formula, space group, functional, volume [Å³ per atom], observed
orthorhombic Cs2 Mn1 O2, Ibam, r2SCAN+U, 23.4, -
hexagonal Be1 Li1 Sb1, P63mc, r2SCAN, 16.9, volume 16.78 Å³/atom (diffraction)
hexagonal Br3 Sc1, P63/mcm, r2SCAN+rVV10, 31.2, -
orthorhombic Cd5 Nb3 Ti2, Amm2, r2SCAN, 19.4, -